With GW (G0W0@PBE), we obtain for Ga2PAs (space group Cm) a computed VBM–CBM gap of 1.69 eV. In experiments on Ga2PAs (alloy, F-43m), the band gap is 2.0 eV (300 K).
Calculations on intermetallic YAgMg (space group P6₃/mmc, hexagonal) with PBE yield a formation enthalpy of -0.23 eV atom⁻¹.
With r2SCAN, we obtain for intermetallic AgCuSn (space group I4/mmm, tetragonal) a formation enthalpy of 0.09 eV atom⁻¹.
Calculations on barium antimonide (Ba₂Sb) (space group I4/mmm, tetragonal) with PET-OMAD-S (machine-learned potential) yield a formation enthalpy of -0.86 eV atom⁻¹.